First-principles data

We ran DFT-r2SCAN on Ni4InSb12 [Im-3] and found that its volume is 23.3 Å³ per atom. When AlS [#160] is calculated with r2SCAN+rVV10, the volume is 21.8 Å³ per atom. When As₂TeSe₂ [#12] is calculated with DFT-r2SCAN, the volume is 27.6 Å³ per atom. When CuPtLaGe₂ [#129] is calculated with DFT-r2SCAN, the volume is 18.9 Å³ per atom. When ScLaO₃ [#74] is calculated with r2SCAN+rVV10, the volume is 13.2 Å³ per atom. As measured, ScLaO3 (Pnma) has a volume of 13.31 Å³/atom (diffraction). We ran DFT-r2SCAN on TcRu [P-6m2] and found that its volume is 13.8 Å³ per atom. When Hf3RuRh4 [Pbam] is calculated with DFT-r2SCAN, the volume is 16.1 Å³ per atom. We ran r2SCAN+rVV10 on Ag₃TeS [#2] and found that its volume is 21.8 Å³ per atom.